zircon-type scandium vanadate, Te_V defect, 1 out of 8; HSE06 hybrid DFT; calculated largest energy gap near the Fermi level 2.547 eV; calculated highest occupied to lowest unoccupied eigenvalue gap 1.655 eV; total magnetic moment per cell 1 μ_B; maximum local spin moment 0.162 μ_B; vs experimental value: undoped ScVO4 (I41/amd): optical gap = 3.49 eV (77 K, lowest band of the luminescence excitation spectrum)
tetragonal Ca₂Ru₃CoB₄ (space group P4̄m2); BEEF-vdW; mean density of states in a window of roughly ±0.4 eV centred on E_F 0.447 states/eV per atom